Computed values

CrLiGe$_2$O$_6$ (P2$_1$/c) by r2SCANh => magnetic moment 0.30 μB per atom
FeBaSi$_4$O$_{10}$ (P4/ncc) by rVV10 => spin moment of Fe 3.30 μB
scheelite-type calcium molybdate by PBE+D3 => isotropic shear modulus 37.7 GPa, isotropic Young's modulus 97.6 GPa, isotropic Poisson's ratio 0.294, elastic constant C11 141 GPa, elastic constant C12 59.7 GPa, elastic constant C13 48.1 GPa; vs experimental value: shear modulus = 39.9 GPa (powellite, single crystal, 298 K, isotropic average), Young's modulus = 103 GPa, Poisson's ratio = 0.291 (293 K, Hill average from single-crystal elastic constants), C11 = 144 GPa (single crystal, 293 K), C12 = 64.8 GPa (single crystal, 293 K), C13 = 46.6 GPa (tetragonal, single crystal, 298 K)
NdVO4 (I41/amd) by RPBE => volume 15.3 Å³ per atom; vs experimental value: volume = 14.39 Å³/atom (diffraction)
Dy$_3$Ga$_5$O$_{12}$ (dysprosium gallium garnet) (Ia$\bar{3}$d) by PBE (remark: 4f levels left out) => computed least direct gap 3.31 eV
2H-molybdenum diselenide (P6$_3$/mmc) by revPBE+D3 => elastic constant C33 100 GPa, elastic constant C44 33.6 GPa, elastic constant C66 78.1 GPa; vs experimental value: C33 = 54.9 GPa (femtosecond pump-probe), C44 = 18.8 GPa (single crystal, micro-Brillouin light scattering), C66 = 71 GPa (single crystal, micro-Brillouin light scattering)
AlInP$_2$ (I$\bar{4}$2d) by rev-vdW-DF2 => lattice constant a 5.704 Å, lattice constant c 11.356 Å
InBr3 (C2/m) by PBE0 => computed least direct gap 4.74 eV
CsCl-type cesium iodide by AM05 => longitudinal speed of sound 1.97 km/s, transverse speed of sound 1.13 km/s, Debye temperature 101 K; vs experimental value: longitudinal speed of sound = 2.225 km/s (CsCl type, 286 K, Hill average of single-crystal elastic constants, ultrasonic pulse), transverse speed of sound = 1.276 km/s (CsCl type, 286 K, Hill average of single-crystal elastic constants, ultrasonic pulse), Debye temperature = 102 K (from measurements near half the Debye temperature)
B2 thallium bromide by r2SCAN+D3 => static dielectric constant 42.2; vs experimental value: static permittivity = 29.8 (cubic, 298 K)
Co2FeSi (Fm-3m) by RPBE => magnetic moment 1.41 μB per atom; vs experimental value: saturation moment per atom = 1.468 μB
half-Heusler NiMnSb by HSE06 => magnetic moment 1.39 μB per atom; vs experimental value: saturation moment per atom = 1.33 μB (C1_b half-Heusler)
Li$_2$MoO$_4$ (lithium molybdate) (R$\bar{3}$) by HSEsol => computed least direct gap 6.18 eV
rock-salt dysprosium arsenide by r2SCAN+rVV10 => lattice constant a 5.778 Å; vs experimental value: a = 5.794 Å (NaCl type)
antifluorite lithium sulfide by PBE0 => formation energy -1.47 eV per atom; vs experimental value: formation enthalpy = -441.4 kJ/mol (298.15 K)
La$_5$Ge$_3$ (P6$_3$/mcm) by revPBE+D3 => spin moment of La 0.00 μB